Within LDA, HfWV2O8 [Cmmm] (spins alternating (010) planes) is found to have a theoretical bandgap energy of 0.00 eV.
Within PBEsol, tetragonal Pb2ZrTiO6 [P4/mmm, no. 123] is found to have an average electron effective mass of 0.26 mₑ.
tetragonal ordered Sn0.5Ge0.5N [I-42d, no. 122] (at 6 GPa) was studied in PBE, where its lattice constant a equals 5.580 Å, its c-axis lattice parameter equals 7.184 Å, its density equals 6.513 g/cm3, its average nearest-neighbor distance equals 2.042 Å, its d_min(Ge–first shell) equals 1.880 Å and its maximum first-shell Ge–neighbour separation r_max equals 1.880 Å.
Zr2TlC MAX phase (-1.5% biaxial strain in the (11-20) plane) was studied in PBEsol, where its lattice constant a equals 3.310 Å, its c-axis lattice parameter equals 14.64 Å, its density equals 9.427 g/cm3, its average nearest-neighbor distance equals 2.471 Å, its d_min(C–first shell) equals 2.258 Å and its maximum first-shell C–neighbour separation r_max equals 2.282 Å. In the lab, unstrained Zr2TlC (Cr2AlC type (H-phase), P63/mmc) shows a = 3.36, c = 14.79 Å. In the lab, unstrained Zr2TlC (M2AX (211 MAX phase), P63/mmc) shows a density of 9.17 g/cm³ (theoretical density from lattice parameters).
21R-SiC (+4.5% shear strain between [11-20] and [1-100]) was studied in Tersoff (force field), where its strain energy per atom equals 11.81 meV atom⁻¹ and its shearing stress (τ) equals 8.093 GPa.
monoclinic ordered W0.5Mo0.5O3 [P2_1, no. 4] was studied in PBEsol, where its formation energy from the elements equals -2.10 eV/atom.
Within PBE, cubic perovskite SrCoO3 [Pm-3m, no. 221] (+2% biaxial strain in the (111) plane) is found to have an electronic DOS in a window of about ±0.2 eV centered on the Fermi energy of 0.687 states/eV per atom, a spin polarization ratio near the Fermi energy of -74.70 % and a maximum site-projected spin moment of 1.845 μ_B. Measurements on unstrained SrCoO3 (cubic perovskite, Pm-3m) find an ordered moment of 2.1 μB (polycrystal, for Co, electrochemical synthesis).
orthorhombic Pb3CdS4 [Pmmm, no. 47] (+2% biaxial strain in the (001) plane, other dimensions held) was studied in SevenNet-0 (machine-learned potential), where its strain energy per atom equals 7.465 meV atom⁻¹ and its mean in-plane stress (negative in compression) equals 2.248 GPa.
Within PBE, orthorhombic Nd2Cr2GeS8 [Cmc2_1, no. 36] is found to have a lattice constant a of 18.27 Å, a lattice constant b of 5.772 Å and a c-axis lattice parameter of 10.48 Å.
Within PW91, monoclinic CaHfNi4Si4 [C2/m, no. 12] (remark: doubtful: it includes the strain energy of another functional's geometry) is found to have a formation energy from the elements of -0.66 eV/atom.
Within PBE+D3(BJ), orthorhombic ordered Mo0.75W0.25Se2 [Imm2, no. 44] is found to have a formation energy from the elements of -0.65 eV/atom.
Within LDA+U, rhombohedral LaBiCr2O6 [R3, no. 146] (at 5 GPa) is found to have a net spin moment of 0.00 μ_B/atom.
SnPtS4 [P3m1] was studied in LDA, where its average electron effective mass equals 0.53 mₑ.
rhombohedral ScGaO3 [R32, no. 155] was studied in r²SCAN+rVV10 (remark: doubtful: it includes the strain energy of another functional's geometry), where its formation energy from the elements equals -3.00 eV/atom.
tetragonal Cu2CaSnSe4 [I-42m, no. 121] was studied in HSE06, where its theoretical direct band gap equals 1.401 eV.
rhombohedral CaFe2TiO6 [R3, no. 146] was studied in PBE+U (remark: doubtful), where its reciprocal of the direction-averaged inverse hole effective mass equals 3.157 mₑ.
tetragonal SrPbTi2O6 [P4/mmm, no. 123] (-2% uniaxial strain along [001]) was studied in PBE (remark: doubtful), where its reciprocal of the direction-averaged inverse hole effective mass equals 1.663 mₑ.
Within PBE, HfNbO4 [Pmmn] (+0.5% biaxial strain in the (001) plane) is found to have a strain energy per atom of 0.976 meV atom⁻¹ and a mean in-plane stress (negative in compression) of 2.703 GPa.
Within PET-OMat-S (machine-learned potential), NdLaAl2Si2 [Imm2] is found to have a compression modulus of 80 GPa.
kyanite (Al2SiO5) was studied in PET-MAD-S 1.6+D3(BJ) (machine-learned potential), where its Hill-averaged shear modulus G_H equals 131.6 GPa and its aggregate Young's modulus Y (VRH) equals 318.6 GPa. In experiments on Al2SiO5 (P-1), the shear modulus is 96.6 GPa (kyanite, 298 K). In experiments on Al2SiO5 (sillimanite, Pnma), the Young's modulus is 235.9 GPa.
monoclinic MoGeSi [Cm, no. 8] was studied in MACE-MPA-0 (machine-learned potential), where its V/N equals 14.5 Å³/atom.
TiO2(B) was studied in PBEsol, where its V/N equals 11.8 Å³/atom. Measurements on TiO2 (P42/mnm) find a volume of 10.40 Å³/atom (diffraction).
Within r2SCAN, monoclinic Y2MnFeO6 [P2_1/c, no. 14] is found to have a theoretical gap between occupied and unoccupied bands at the sampled k-points (may overestimate the band gap, reported as 0 below 0.1 eV) of 0.00 eV.
Within HSE06+D3(BJ), A-Gd2O3 (-4.5% uniaxial strain along [1-100], other dimensions held) is found to have a theoretical bandgap energy of 5.59 eV. Experiment gives unstrained Gd2O3 (cubic, Ia-3) a band gap of 5.4 eV.